Simulation summary

Calculations on Cs2PdH4 (No. 136) (uniaxial strain ε = +2.4% along [001]) with optPBE-vdW yield a volume of 24.9 Å³ per atom.
With HSE06, we obtain for B2 CoGa (uniaxial strain ε = -1% along [001]) a volume of 11.4 Å³ per atom. Experimentally, unstrained CoGa (Pm-3m) has a volume of 11.92 Å³/atom (diffraction).
Calculations on BaSnF6 (No. 166) (uniaxial strain ε = -2% along [11-20]) with r2SCAN+SOC yield a volume of 15.0 Å³ per atom.
With rev-vdW-DF2, we obtain for HfSnS4 (No. 156) (biaxially strained by -1.5% in the (0001) plane) a volume of 22.4 Å³ per atom.
Calculations on YMnSi (No. 129) with optB88-vdW yield a volume of 18.2 Å³ per atom.
With PBEsol, we obtain for TiNiPd2 (No. 123) a volume of 13.4 Å³ per atom.
With r2SCAN, we obtain for ordered SnS0.2Te0.8 (No. 12) a volume of 30.6 Å³ per atom.
With PBEsol, we obtain for SrC2N2Se2 (No. 15) a volume of 20.1 Å³ per atom.
With PBEsol, we obtain for AlP (No. 136) a volume of 21.4 Å³ per atom.
With PBEsol, we obtain for Ag2CdSiO4 (No. 121) a volume of 13.9 Å³ per atom.
With MACE-MPA-0 (machine-learned potential), we obtain for CuNb2O6 (No. 2) (remark: not the ground state) a volume of 13.0 Å³ per atom. Measurements on CuNb2O6 (Pbcn) find a volume of 11.26 Å³/atom (diffraction).
Calculations on Cd5SnS4Te2 (No. 156) with r2SCAN yield a volume of 29.8 Å³ per atom.
Calculations on ordered Ba0.25Sr0.75NiSi (No. 107) (at 1 gigapascals) with HSEsol+SOC yield a volume of 22.8 Å³ per atom.
With LDA, we obtain for FeSi2 (No. 123) (uniaxial strain ε = +1% along [001]) a volume of 12.0 Å³ per atom. In the lab, unstrained FeSi2 (P4/mmm) shows a volume of 12.88 Å³/atom (diffraction).
With optB88-vdW, we obtain for Li2GeSSe2 (No. 36) a volume of 23.0 Å³ per atom.
Calculations on Ga5AlN6 (No. 65) with r2SCAN yield a volume of 9.2 Å³ per atom.
With r2SCAN, we obtain for NbPdGe (No. 194) a volume of 15.8 Å³ per atom.
Calculations on MgTe (No. 160) (biaxially strained by +1% in the (0001) plane) with r2SCAN yield a volume of 34.2 Å³ per atom. Measurements on unstrained MgTe (P63mc) find a volume of 32.42 Å³/atom (diffraction).
With PET-OMAD-S (machine-learned potential), we obtain for MgCdZn2Te2S2 (P2) a volume of 25.7 Å³ per atom.
With SOGGA, we obtain for BaFe2C2 (No. 139) (biaxially strained by +3% in the (001) plane) a volume of 13.9 Å³ per atom.
With r2SCAN-L, we obtain for Ba4N3F (No. 221) a volume of 22.3 Å³ per atom.
With OFR2, we obtain for YZrO2 (P4/mmm) a volume of 12.6 Å³ per atom.
With PBEsol, we obtain for NaBaAs (No. 194) a volume of 29.9 Å³ per atom.
Calculations on ordered Hg0.375Zn0.625S0.625Se0.375 (No. 156) (biaxially strained by -1.2% in the (0001) plane) with Stillinger-Weber (force field) yield a volume of 22.4 Å³ per atom.